Crystal	Space group	Case	measured	Theory	Remark	Result
Cu₅FeO₈	F4̄3m	-	-	HSEsol	-	calculated direct gap E_g^dir 1.03 eV; density ρ 6.12 g/cm³; formation energy ΔE_cp relative to the most competing phases 155 meV atom⁻¹
LaCrAsO	P4/nmm	-	-	r2SCAN meta-GGA	-	magnetic moment per atom 0.0 μB per atom
KNaZn₃O₄	Cm	(201) face	-	r2SCAN meta-GGA	-	surface formation energy 0.7 J m⁻²
corundum-type vanadium trioxide	R3̄c	-	density = 4.87 g/cm³ (293 K); V2O3 (monoclinic, antiferromagnetic insulator, C2/c): band gap = 0.75 eV (single crystal, optical conductivity)	HSE06 hybrid DFT	-	calculated direct gap E_g^dir 2.15 eV; density ρ 4.95 g/cm³; formation energy ΔE_cp relative to the most competing phases 7 meV atom⁻¹
Pr₅Fe₂B₆	R3̄m	-	-	r2SCAN+DMFT at 600 K with a fixed double counting, paramagnetic	4f levels left out; 4f moments left out	paramagnetic DMFT band gap 0.0 eV; m*/m_band (DMFT) 1.21; DMFT local moment μ_loc (instantaneous) 1.8 μB; DMFT local moment m_loc on long timescales 0.38 μB
trigonal Se	P3121	-	smallest direct gap = 1.95 eV (at an unstated temperature)	HSE06 hybrid DFT	-	calculated direct gap E_g^dir 1.73 eV
C15 RbBi₂	-	(111) face	-	r2SCAN meta-GGA	-	E_vac − E_F 2.4 eV
chalcopyrite lithium aluminum telluride	-	-	-	AFQMC on the volume (with the RPA's size correction)	-	bulk modulus K calculated with AFQMC 31.6 GPa; V_0 (AFQMC) 29.58 Å3/atom; relative change in cell volume on going from DFT to auxiliary-field QMC -1.9 %